GFN1-xTB (tight binding) predicts that BN (F-43m) (under biaxial strain of +2% in the (001) plane, other dimensions fixed) has a computed E_g of 9.06 eV. Experiment gives unstrained BN (zincblende, F-43m) a band gap of 6.4 eV (300 K). GGA-PBE predicts that ordered Sc0.6In0.4N (C2/m) (-0.75% [001] uniaxial strain) has a V/N of 12.0 A^3/atom. GFN1-xTB (tight binding) predicts that anti-CdI2-type Ti2O (P-3m1) has a V/N of 12.5 A^3/atom. GGA-PBE gives HfTiSiGe (Pm) a formation energy of -0.68 eV/atom. PET-OMat-S (machine-learned potential) predicts that MnS (R-3m) has a V/N of 15.4 A^3/atom. Measurements on MnS (F-43m) find a volume of 21.95 Å³/atom (diffraction). r²SCAN predicts that Ti2N2O (I4/mmm) has a G_VRH of 46.39 GPa, a Hill-averaged Young's modulus of 128.3 GPa, a polycrystalline Poisson's ratio ν (Hill average) of 0.383, a longitudinal sound velocity v_l (polycrystalline) of 8.623 km s⁻¹ and a polycrystalline shear wave velocity of 3.761 km s⁻¹. PET-OMat-S (machine-learned potential) predicts that YAuTe2 (R3m) has a formation energy of -0.76 eV/atom. GGA-PBEsol gives Ir6NbGe6 (P6/mmm) a mass density of 13.92 g/cm3, an avg. NN distance r_NN of 2.533 angstrom, a length of lattice vector a of 5.422 angstrom, a c-axis length of 7.879 angstrom and an avg. NN distance at the Ir site (10 neighbors) of 2.650 angstrom. r²SCAN gives Ga2CuInO4 (P-6m2) (+3.38% shear deformation between [0001] and [11-20]) a strain energy per atom of 1.732 meV/atom and a τ_shear of 1.368 GPa. r²SCAN gives SnAuPt2 (Fm-3m) (at the lattice parameters of Ni2AuSn) a density of states within about 0.2 eV of the Fermi energy of 0.321 states/eV per atom and an average Fermi velocity of 11.26 10⁵ m/s. GGA-PBE predicts that a two-dimensional structure of SnS (isotropic in-plane strain of -1.5%) has a strain energy per atom of 3.361 meV/atom and a mean normal membrane stress (tension positive) of -0.706 N/m. GGA-PBEsol gives ordered Hg0.25Zn0.75Te (P3m1) (under biaxial strain of +3% in the (11-20) plane, other dimensions fixed) a strain energy per atom of 15.95 meV/atom and an average in-plane stress (tensile positive) of 2.967 GPa. GGA-PBE gives GaTiP (P-62m) (remark: doubtful: it includes the strain energy of another functional's geometry) a formation energy of -0.45 eV/atom. GGA-PBEsol gives GaInO3 (R3c) ((0001) plane strained biaxially by +1.6%) a strain energy per atom of 6.705 meV/atom and an average in-plane stress (tensile positive) of 6.002 GPa. GFN1-xTB (tight binding) gives a two-dimensional structure of ordered NbW0.5Mo0.5S3Se (isotropic in-plane strain of -0.75%) a strain energy per atom of 0.694 meV/atom and a mean normal membrane stress (tension positive) of -0.708 N/m. HSE gives GaSc3Cu2O8 (R-3m) a largest single-site spin moment (m_max) of 0.803 μB. GW (G0W0 from PBEsol) gives ordered Mg0.25Zn0.75O (Amm2) (-1% [010] uniaxial strain) a computed minimum direct band gap of 2.531 eV. In experiments on Mg0.25Zn0.75O (alloy, wurtzite, P63mc), the band gap is 3.8 eV (film, 300 K, optical absorption). GGA-PBE gives YMgNa3Se4 (P-43m) a V/N of 29.3 A^3/atom. r2SCAN+D3(BJ)-ATM gives HfSnO4 (F-43m) an ε(0) of 3.8. r²SCAN predicts that Zr2CN (Pmmn) has a density of states within about 0.4 eV of the Fermi energy of 0.367 states/eV per atom and a relative energy E_rel (reference: Pm ordering) of 4.940 meV/atom. r²SCAN gives hcp Cu (P63/mmc) (remark: doubtful: it includes the strain energy of another functional's geometry) an energy relative to the face-centred cubic (fcc) structure of 8.48 meV/atom. GGA-PBEsol predicts that ordered Mg0.375Zn0.625O (P3m1) (ordered, space group P3m1, 25% unlike pairs) has a computed minimum direct band gap of 1.235 eV. GGA-PBE gives GeSn2N4 (Pm) a V/N of 15.4 A^3/atom. GGA-PBEsol gives hexagonal diamond Si (P63/mmc) (+4.5% biaxial strain in the (0001) plane, other dimensions held) (remark: without LO-TO splitting) an ω_max(Γ) of 475 cm^-1. Experimentally, unstrained Si (4-layer polytype, P63/mmc) has a highest zone-centre phonon of 516 cm⁻¹ (powder, Raman at room temperature). GGA-PBE gives Ga7P5As2 (R3m) ((10-10) plane strained biaxially by +3%) a c-axis length of 69.59 angstrom, a mass density of 4.159 g/cm3, an avg. NN distance r_NN of 2.420 angstrom, a shortest P nearest-neighbour distance of 2.410 angstrom, a distance from P to its farthest first-shell neighbor of 2.445 angstrom and an out-of-plane strain ε_⊥ for the (10-10) orientation of -1.485 %. PET-OMat-S (machine-learned potential) gives In2Cs2Br3F3 (R3m) (under biaxial strain of +3.6% in the (0001) plane, other dimensions fixed) a strain energy per atom of 7.405 meV/atom and an average in-plane stress (tensile positive) of 0.940 GPa. MACE-MPA-0 (machine-learned potential) gives Ga7AlAs6Sb2 (Pm) (remark: without LO-TO splitting) an ω_max(Γ) of 331 cm^-1. PW91 predicts that IrCo2 (I4/mmm) has a net magnetic moment μ of 0.00 μB per atom. GGA-PBE predicts that a two-dimensional structure of ordered GaSe0.5S0.5 (+2% uniaxial strain along the shortest lattice vector, other dimensions fixed) has an electron effective mass of 0.19 m_e. HSE06@PBE gives ordered SrZr0.5Hf0.5O3 (P4mm) a computed minimum direct band gap of 5.689 eV. GGA-PBE gives ordered Hf0.25Zr0.5Ti0.25O2 (C222) ((001) plane strained biaxially by -1%) a computed minimum direct band gap of 2.984 eV. PET-OMat-S+D3(BJ) (machine-learned potential) predicts that monoclinic NbAlO4 (-0.5% [100] uniaxial strain) has a strain energy per atom of 0.219 meV/atom and a uniaxial tensile stress (negative in compression) of -1.168 GPa.